Calculated properties

| formula | symmetry | case | functional | calculated energy gap [eV] | observed |
|---|---|---|---|---|---|
| moschelite (HgI) | - | - | HSE06@PBE | 2.20 | band gap 2.37 eV (at 300 K, by optical absorption, on a single crystal) |
| ScInSi2O7 | C2 | - | PBE0 | 6.22 | - |
| Cd3ZnSSe3 | Cm | - | DFT-PBEsol | 0.58 | - |
| RbKCa2F6 | Fm-3m | +2% uniaxial strain along [001] | DFT-PBE | 6.19 | - |
| Tl6SiGeF14 | Cmmm | at 4.5 GPa | LAK | 3.87 | - |
| Hg2Cd2O3Se | P4/mmm | - | DFT-PBEsol | 0.00 | - |
| Ge3Si | R-3m | +3% biaxial strain in the (0001) plane | rev-vdW-DF2 | 0.00 | - |
| magnesium mercury fluoride MgHgF4 | Cmmm | - | DFT (LDA) | 1.87 | - |
| cubic perovskite CaTiO3 | - | started as Cmmm | r2SCANh | 3.15 | CaTiO3 (perovskite): band gap 3.5 eV (approximate value) |
| MgSO4 | Cmcm | - | PBE0@PBE | 8.54 | - |
| Hf3Ti3N4O6 | Cm | -1.2% biaxial strain in the (001) plane | DFT-PBEsol | 1.87 | - |
| yttrium scandium indium nitride Y2ScInN4 | P4mm | - | DFT-r2SCAN | 0.85 | - |